| Crystal | Space group | System | Theory | Remark | Result | experimental value |
|---|---|---|---|---|---|---|
| Zn on W's site in amorphous W2N | - | mean over sites | RPBE on r²SCAN geometries | not checked against measurements; a learned potential made the glass; sites were chosen for an easy hop of the host's atom | binding energy to a neighboring W vacancy (positive = attractive) 0.08 eV | - |
| amorphous InGaZnO4 | - | Ga atom (bonded to 4 O; 3.93 Å from the defect) at interstitial H (charge -1; as H on metal; nearest metals Ga at 1.7 Å, Zn at 1.7 Å, Ga at 3.0 Å, In at 3.3 Å and Ga at 3.4 Å) | LAK on r²SCAN geometries | such values missed their lab check; a learned potential made the glass; the structure isn't a minimum in HSE06; usually not the lowest form at this charge | ⁷¹Ga QCC (C_Q) 14.5 MHz | - |
| cyclo[C(CHCH)CHCHCHCHCH]* → cyclo[C(CHC)CHCHCHCHCH]* + H* on Ru(10-15) | - | - | optB88-vdW//rev-vdW-DF2 | the same calculation in rev-vdW-DF2 missed its lab check | activation energy from the adsorbed reactant 0.46 eV | - |
| near-interface N_O plus H in an a-Al2O3/a-InGaZnO4 stack | - | 2.7 angstroms inside the InGaZnO4 (amorphous) from interface 2 | HSE06 | one site in one model | M_tot (spin) for charge state 0 0.00 μB | - |
| amorphous Al2O3 with 7.2 OH per nm² | - | reaction OH* + PhCOOH → C7H5O2* + H2O (PhCOOH = benzoic acid), 1.11 nm² cell | optB88-vdW//r²SCAN+rVV10 | r2SCAN+rVV10 missed its lab check on barriers; a lower path may exist; an unconfirmed saddle; includes a surface proton's move; one patch of a glass that a learned potential made; the slab has a lower form | activation barrier relative to the adsorbed state 0.41 eV | - |
| splitting of a free RuI3 molecule into neutral RuI2 and I fragments | - | - | B2GP-PLYP-D3(BJ)//ωB97X-D3(BJ) | not checked against measurements | bond dissociation energy (BDE) at 0 K 1.84 eV | - |
| a free-standing (001) film of 6 cation layers cut from polar orthorhombic (Pca21) HfO2 | - | polar axis c, 1×2 cell, with 2 × (OH⁻ added on the positive face and H⁺ added on the negative face), doped with 2 Lu for Hf and 1 O vacancy per 52 Å² cell, dopants in the outermost cation layer at the polarization's negative face | PBEsol on r²SCAN+rVV10 geometries | the same calculation in r2SCAN+rVV10 missed its lab check | segregation energy from the film's middle (negative if favorable) -0.093 eV per Lu | - |
| Os | P6_3/mmc | free-standing [10-10] NW (diameter 1.16 nm), 36 atoms per unit cell | PBEsol on rescaled r²SCAN geometries | this method missed its lab check on elements' work functions | workfunction ϕ 4.87 eV | - |
| NiSi | Pnma | vacant Ni site | RPBE + transition-state theory with r²SCAN vibrations | the same calculation in r2SCAN missed its lab check on diffusion in compounds; a lower path may exist | lg D of the migrating defect in the [010] direction (b axis), D in cm² s⁻¹, 300 °C -17.3 | - |
| TaCoB2 | Pnma | short axis b, intermediate axis a, long axis c | r2SCAN | - | cell parameter a 5.904 angstrom; lattice parameter b 3.138 angstrom; lattice parameter c 8.109 angstrom | a = 6.007 Å (quoted experiment, on the paper's own axes) |
| ZrO2 (polar orthorhombic, No. 29) doped with Gd and Nb on 3.12% and 3.12% of the cation sites respectively | - | zero external stress, single Zr30GdNbO64 SQS cell, concerted ferroelectric switching via tetragonal geometry | r²SCAN+rVV10 | not checked against measurements | switching barrier Eb 36.5 meV per formula unit; energy of the switched state relative to the initial state, with the dopant sites unchanged -2.4 meV per formula unit; spontaneous polarization Ps (half the switched charge along c) 53.4 μC/cm2 | - |
| Si2N2O/Si(001) interface with a nearby nitrogen vacancy | - | 0.2 Å into the Si from interface 1, total charge +2, reaction: H in the N vacancy → the vacancy + H on a nearby anion | r²SCAN + harmonic transition-state theory | one path at one site in one model; only H's modes are counted; no tunnelling; not checked against measurements | forward H/D kinetic isotope effect at 125 °C 1.8; forward H/D kinetic isotope effect at 400 °C 1.6; kinetic isotope effect on the reverse rate constant, kH/kD, at 125 °C 4.7; kinetic isotope effect on the reverse rate constant, kH/kD, at 400 °C 2.6 | - |
| Mo(110)-(2×1)-O (0.5 ML, threefold hollow sites) | - | reaction H2 → H* + H* (on the surface's metal atoms), slab cell with a surface area of 1.12 nm² | optB88-vdW//r²SCAN+rVV10 | not checked against measurements | ΔEr for forming the adsorbed products from the non-interacting reactants -0.67 eV | - |
| θ-CuAl2(001), Al-terminated: cyclo[CH2CH2CH2CH2CH2]* → cyclo[CH2CH2CH2CH2CH]* + H* | - | - | rev-vdW-DF2 | - | C-H separation at the saddle point for the dissociating bond 1.51 angstrom; TS imaginary mode frequency with a frozen slab (absolute value) 1264 cm⁻¹; net charge on the adsorbate at the saddle point (Bader partitioning) -0.92 e; zero-point energy contribution to the forward activation barrier -0.16 eV | - |
| the gas-phase silylation SiH2Cl2 + SiHCl3 → SiH2ClSiCl3 + HCl | - | - | ωB97M-V//ωB97X-D3(BJ) | not checked against measurements | H(TS) − H(separated reactants) at 298 K on the singlet (S = 0) surface 262.6 kJ/mol | - |
| Sr3In11 | Immm | structure optimized with r2SCAN, axes chosen so that c > b > a | r²SCAN with spin–orbit coupling | - | ρλ along the a axis at constant λ 19.8 ×10⁻¹⁶ Ω m²; ρλ along the b axis at constant λ 25.8 ×10⁻¹⁶ Ω m²; ρλ along the c axis at constant λ 21.4 ×10⁻¹⁶ Ω m²; product of bulk resistivity and electron mean free path ρ0λ (constant λ, conductivity averaged over directions) 22.1 ×10⁻¹⁶ Ω m² | - |
| amorphous InGaO_x (In/Ga = 1/2) | - | O atom (bonded to 2 In and 2 Ga; 2.89 Å from the defect) at an O vacancy (charge 0; the missing O was bonded to 2 In and 2 Ga; nearest metals Ga at 1.5 Å, In at 1.9 Å, In at 2.3 Å, Ga at 2.5 Å and Ga at 3.4 Å) | LAK on r²SCAN geometries | such values missed their lab check; a learned potential made the glass | ¹⁷O C_Q 2.69 MHz | - |
| Br + Te system (two neutral atoms in free space) | - | lowest-energy electronic solution found, vs. two non-interacting atoms | scalar-relativistic LDA | not checked against measurements | pair potential V(r) at r = 0.3 Å 10688.9 eV; pair potential V(r) at r = 0.35 Å 7282.6 eV; pair potential V(r) at r = 0.4 Å 5093.0 eV; pair potential V(r) at r = 0.45 Å 3590.4 eV; pair potential V(r) at r = 0.5 Å 2615.3 eV; pair potential V(r) at r = 0.6 Å 1496.1 eV | - |
| Ir(111) surface, no adsorbates or surface termination groups | - | reaction Si2H6 → SiH3* + SiH3* (dissociative adsorption), lateral cell area of 1.02 nm² | r²SCAN+rVV10 | not checked against measurements; other bonds change too | ΔE_rxn from the separated reactants to the product -5.53 eV | - |
| one Cu atom adsorbed on the W(110) slab with an applied equibiaxial tensile strain of 1.5% | - | - | RPBE | the same calculation in r2SCAN+rVV10 missed its lab check on metal adatoms | adatom adsorption energy, E_ads = E(slab+atom) − E(slab) − E(atom) -3.122 eV | - |
| a-InGaZnO (In:Ga:Zn = 2:1:1) | - | Zn atom (bonded to 4 O; to 5 O without the defect; 4.00 Å from the defect) at an O vacancy (charge +2; the missing O was bonded to 2 In, 1 Ga and 1 Zn; nearest metals Zn at 2.2 Å, Ga at 2.4 Å, In at 2.4 Å, In at 2.6 Å and Zn at 3.5 Å) | HSE06 on r²SCAN geometries | such values missed their lab check; a learned potential made the glass; the sign means little, as η is near 1 | ⁶⁷Zn NQCC (C_Q) -27.3 MHz | - |
| TaH2Cl + Cl⁺ + 2e⁻ channel in the electron ionization of gas-phase TaH2Cl2 | - | - | r²SCAN-D4//ωB97X-D3(BJ) | not checked against measurements | minimum energy thermochemically required for the reaction at 0 K 18.11 eV | - |
| N on O's site in amorphous In-Ga-Zn oxide (In:Ga:Zn = 3:1:1) | - | at an O site originally bonded to Ga at 1.85 Å, Ga at 1.95 Å, In at 2.16 Å, Fermi level at the conduction band minimum, against ½N2 and ½O2 | r2SCAN | a learned potential made the glass; not checked against measurements, and a related check on crystals missed; one site in one model | formation energy in charge state +1 4.15 eV | - |
| CH3N(CH)CH2CH(CH3)O* → CH3N(C)CH2CH(CH3)O* + H* on Ni(111) | - | - | r²SCAN+rVV10//rev-vdW-DF2 | not checked against measurements | ΔrE for separately adsorbed species -0.73 eV | - |